Calculated properties

When La3Ge2N3O4 (Immm, No. 71) is calculated with DFT-PBE, the calculated Eg^dir is 0.753 eV. We ran rSCAN on Ti3Ta2 (P3m1, No. 156) and found that its calculated energy band gap is 0.00 eV. We ran DFT-HSE06 on In4Ga4P5As3 (Cm, No. 8) (+1.6% strain applied along the [010] axis) and found that its calculated Eg^dir is 1.001 eV. When YTaAg2Cu8 (R3m) (-2% biaxial strain in the (0001) plane) is calculated with SevenNet-l3i5 (machine-learned potential), the E_strained − E_unstrained is 7.202 meV per atom and the mean biaxial stress (tension positive) is -4.157 GPa. When MgZnO2 (P3m1, No. 156) (ε_biax = -2% in the (10-10) plane) is calculated with DFT-r2SCAN, the reciprocal of the direction-averaged inverse hole effective mass is 1.274 m_e, the E_strained − E_unstrained is 8.894 meV per atom and the mean biaxial stress (tension positive) is -7.756 GPa. We ran WC on β-GaN and found that its atomic volume is 11.5 A^3/atom. As measured, GaN (P63mc) has a volume of 11.52 Å³/atom (diffraction). We ran GW (G0W0 from PBE) on TaMnCoAl (F-43m, No. 216) (remark: doubtful: the step to a band edge, which was taken from another method's bands, may not hold here) and found that its calculated Eg^dir is 0.213 eV. When MgMnS2 (Cm, No. 8) is calculated with DFT-PBE (remark: not the ground state), the atomic volume is 18.0 A^3/atom.